ZnAl₂Se₄ (#25); HSEsol; volume per atom 23.7 Å3/atom; vs experiment: ZnAl2Se4 (I-4): volume 23.58 Å³/atom (diffraction)
K₂WCl₆ (#87); r²SCAN+rVV10; volume per atom 25.8 Å3/atom